DFT results

Within PBE, ReMoN2O2 (Pc) (at 6 GPa) is found to have a volume of 9.9 Å³ per atom.

Within TPSS, hexagonal WSe3 (tungsten selenide) (P6/mmm, No. 191) is found to have a density of states within about 0.4 eV of the Fermi energy of 0.713 states/eV per atom.

Within GW (G₀W₀@PBE), cubic perovskite PbSnO3 is found to have a theoretical bandgap energy of 2.74 eV. In experiments on PbSnO3 (Fd-3m), the band gap is 2.8 eV (powder, UV-vis diffuse reflectance).

Within SevenNet-l3i5 (machine-learned potential), SrMg4Hf (P-6m2) (remark: without LO-TO splitting) is found to have an ω_max(Γ) of 324 1/cm.

Within PBE, a sheet of MgCdCl4 (on the lattice of MgZnCl4) is found to have a mean nearest-neighbour distance of 2.526 Å, a thickness d from the bottommost to the topmost atom of 3.024 Å and an average of the 6 shortest interatomic distances from the Cd site of 2.623 Å.

orthorhombic Ta-Nb-V compound TaNbV (Imma, No. 74) ((001) in-plane biaxial strain of -0.75%) was studied in PBE, where its theoretical bandgap energy equals 0.00 eV.

Within PBEsol, rhombohedral Ru4Ge3C (R3, No. 146) is found to have a ρ of 9.851 g cm⁻³, a mean nearest-neighbour distance of 2.181 Å, an a of 6.968 Å, a unit-cell parameter c of 7.626 Å and an average of the 4 shortest interatomic distances from the C site of 2.058 Å.

wurtzite SiC was studied in non-SCC DFTB (tight binding), where its ΔE relative to R3m equals 11.54 meV/atom.

Within PW91, antiperovskite Mn3GaC (ferromagnetic order) is found to have a magnetic moment per atom of 1.20 μ_B/atom. Measurements on Mn3GaC (cubic perovskite, Pm-3m) find a saturation moment per atom of 0.852 μB (ferromagnetic cubic phase).

cubic BaSrInBiSe6 (F-43m, No. 216) was studied in PBE, where its volume equals 31.9 Å³ per atom.

Within LAK, orthorhombic InSbSeTe2 (Imm2, No. 44) ((001) in-plane biaxial strain of +2.4%) is found to have a density of states within about 0.2 eV of the Fermi energy of 0.412 states/eV per atom.

tetragonal CdTeMoO6 (P-421m, No. 113) was studied in HSE06@PBE, where its theoretical min. direct gap equals 4.646 eV. Experiment gives it a band gap of 3.59 eV (tetragonal).